Simulation summary

1. Fe2B2O5 (space group P-1): r²SCANh a-axis length 3.255 Å, unit-cell edge length b 6.109 Å, lattice constant c 9.317 Å, unit cell angle ∠(b, c) 104.16 deg, lattice angle β 90.53 deg, γ 91.75 deg [measured: a = 3.231, b = 6.157, c = 9.355 Å (single crystal, single-crystal diffraction, on the paper's own axes)]
2. α-CuSCN: r²SCANh enthalpy of formation 0.1 eV per atom
3. Sr2CuO2Br2 (space group I4/mmm): revPBE (remark: it relaxed far from the starting structure) net magnetization 0.0 μB per atom
4. BaZnP2O7 (space group P-1): PBE0 enthalpy of formation -2.5 eV per atom
5. MoBr3 (space group Pmmn): HSE06+D3 theoretical smallest direct band-gap energy E_g,dir 2.72 eV
6. NaOsO3 (space group Pnma): LAK c33 275 GPa, c44 73.1 GPa, c66 80.6 GPa
7. calomel (HgCl): HSE06+D3 (remark: the highest polar mode's) frequency of the q = 0 transverse optical mode 237 cm^-1
8. livingstonite HgSb4S8: HSE06+D3 atomic volume 23 Å3/atom [measured: volume 24.06 Å³/atom (diffraction)]
9. K3Ta2AsSe11 (space group Cc): MS2 atomic volume 29 Å3/atom [measured: volume 27.78 Å³/atom (diffraction)]
10. MnGa4 (space group Im-3m): optB86b-vdW atomic volume 17 Å3/atom
11. jadarite (NaLiHSiB3O8): r²SCAN0 shear modulus (isotropic average) 39.2 GPa, isotropic modulus of elasticity E 96.3 GPa, Poisson's ratio of a randomly oriented polycrystal 0.228, c11 129 GPa, c12 27.7 GPa, c13 10.0 GPa
12. EuCd2P2 (space group P-3m1): HSEsol a-axis length 4.296 Å, lattice constant c 7.092 Å [measured: a = 4.324, c = 7.179 Å (powder X-ray diffraction)]
13. Pb2Nb2O3(SeO3)4 (space group C2/c), r²SCAN-relaxed geometry: HSE06 theoretical electronic band gap 3.9 eV [measured: Pb2Nb2O3(SeO3)4 (monoclinic): band gap 3.15 eV]
14. AgCd2GaS4 (space group Pmn21): HSE06 theoretical smallest direct band-gap energy E_g,dir 2.23 eV [measured: band gap 2.28 eV (single crystal, 297 K, optical absorption edge)]
15. chalcopyrite CuInS2: BEEF-vdW a-axis length 5.620 Å, lattice constant c 11.319 Å [measured: a = 5.51, c = 11.06 Å (experimental value quoted from Hahn et al.)]
16. rock-salt SrSe (space group Fm-3m): optB86b-vdW atomic volume 30 Å3/atom [measured: volume 30.23 Å³/atom (diffraction)]
17. β-Ga2O3: r²SCAN+D3 a-axis length 12.212 Å, unit-cell edge length b 3.032 Å, lattice constant c 5.796 Å, lattice angle β 103.80 deg [measured: a = 4.982, c = 13.433 Å (298 K, on the paper's own axes)]
18. β-tungsten oxide (W10O29): vdW-DF2 atomic volume 15 Å3/atom [measured: volume 13.67 Å³/atom (diffraction)]
19. CaTiSiO5 (space group C2/c): B3LYP atomic volume 12 Å3/atom [measured: volume 11.45 Å³/atom (diffraction)]
20. K2EuGeSe5 (space group P2_1/c): r²SCAN0 theoretical electronic band gap 3.0 eV [measured: band gap 1.84 eV (monoclinic)]
21. EuCdGeSe4 (space group Ama2), geometry optimized at the r²SCAN+rVV10 level: B3LYP theoretical electronic band gap 1.7 eV [measured: band gap 2.25 eV (orthorhombic)]
22. D88 Ti5Si3: PBEsol net magnetization 0.0 μB per atom
23. ilmenite NiTiO3 (space group R-3): revTPSS a-axis length 5.034 Å, lattice constant c 13.706 Å [measured: a = 5.044, c = 13.819 Å (ilmenite)]
24. Li2O (space group Fm-3m): r²SCAN a-axis length 4.573 Å [measured: a = 4.619 Å (antifluorite)]